Zr4N, (110)-oriented film, roughly 11 angstroms thick / PBEsol / mean density of states in a window of roughly ±0.2 eV centred on EF 0.972 states/eV per atom
In7AlP7As (space group Pm), neutral P vacancy (site 2 of 7), 32-atom cell, from the pure elements / PBEsol / ΔEf 2.16 eV
Mg2Au3AgHg3 (space group Cm, No. 8) / WC / mean density of states in a window of roughly ±0.4 eV centred on EF 0.237 states/eV per atom
Zr2Cu2Ga3 (space group P21/m, No. 11), neutral native Zr interstitial (Zr_i), 28-site supercell, all Δμ = 0 relative to the elemental phases / PBEsol / ΔEf 2.79 eV
La8Ge5Bi (space group I-4), neutral Ge vacancy (site 1 of 2), 28-atom cell, from the pure elements / r2SCAN+SOC / ΔEf 3.12 eV
(110) Ti5Co4Al surface (space group P4/mmm, No. 123), 4.1 Å thin film / MACE-MPA-0 (machine-learned potential) / γ_surf 1.68 J/m2
SrCuInS3 (space group P21/m, No. 11) / HSE06 / enthalpy of formation -1.14 eV atom⁻¹
ScTa2Ru (space group Immm), (010) surface, 9.0 Å film / LDA (remark: doubtful: it includes the strain energy of another functional's geometry) / γ_surf 2.48 J/m2
(101) ordered Nb2W2.5Mo0.5 surface (space group P4/mmm, No. 123), 12.5 Å thin film / HSE06 / calculated electronic band gap 0.00 eV
TaNbMo2Se8 (space group Cm, No. 8) / LDA (remark: doubtful: it includes the strain energy of another functional's geometry) / enthalpy of formation -0.76 eV atom⁻¹
CaTaGe (space group P4/nmm, No. 129) / optB88-vdW / mean density of states in a window of roughly ±0.4 eV centred on EF 0.600 states/eV per atom
V4Pd5, (001)-oriented film, roughly 7 angstroms thick / r2SCAN / electron work function 4.35 eV
GeRhTe3, neutral Rh antisite on the Te site (Rh_Te) in a sheet, 30-site supercell, all Δμ = 0 relative to the elemental phases / PBEsol (remark: doubtful: a missing or small moment may come from starting with too little spin, or none) / ΔEf 2.76 eV
(110) Ti3TaNb surface (space group C2/m, No. 12), 9.6 Å thin film / r2SCAN / electron work function 3.66 eV
(100) IrZn8 surface (space group I4/mmm, No. 139), 8.1 Å thin film / r2SCAN / average nearest-neighbour interatomic distance 2.599 Å / z_max − z_min of the slab's atomic positions 6.850 Å / min. internuclear distance 2.571 Å
Pd2AgSn (space group Fm-3m, No. 225), Ni at the Pd position (Ni_Pd), doped with 25% nickel / MS-PBEl / mean density of states in a window of roughly ±0.4 eV centred on EF 0.457 states/eV per atom
enargite-type copper selenophosphate, Sn at the Cu position (Sn_Cu) (site 1 of 2), 1 out of 12 / HSE06 / calculated largest eigenvalue gap in the neighborhood of the Fermi level 0.797 eV / calculated E_gap (HOMO-LUMO) 0.000 eV; vs experimental value: undoped Cu3PSe4 (Pmn21): band gap 1.35 eV (optical band gap)
Sr2PdAuIn4 (space group Amm2, No. 38) / MACE-MPA-0 (machine-learned potential) / volume 25.8 Å^3/atom
InGa4AlSb6 (space group Pm) / HSE06 / calculated largest eigenvalue gap in the neighborhood of the Fermi level 0.734 eV / calculated E_gap (HOMO-LUMO) 0.734 eV
WPt14Pd (space group P4/mmm), Ni substituting for Pt (site 1 of 5), 1 in 28 / HSE06 / mean density of states in a window of roughly ±0.4 eV centred on EF 0.731 states/eV per atom / spin polarization near the Fermi level -17.31 % / largest local magnetic moment (spin contribution) 1.563 μ_B
CaSO4 (space group P6422), neutral S interstitial, 54-atom cell / SCAN0 / calculated largest eigenvalue gap in the neighborhood of the Fermi level 5.552 eV / calculated E_gap (HOMO-LUMO) 5.552 eV
magnesium orthogermanate (Mg2GeO4) (space group I41/amd, No. 141), Ti at the Mg position (Ti_Mg), 1 out of 8 / r2SCAN / substitution energy E_sub 1.64 eV
SrCuInSe3 (space group P21/m, No. 11) / PET-MAD-S 1.6+D3(BJ) (machine-learned potential) / bulk elastic modulus 52 GPa
(010) NbW4Mo surface (space group Amm2, No. 38), 4.7 Å thin film / PET-MAD-S 1.6 (machine-learned potential) / γ_surf 3.84 J/m2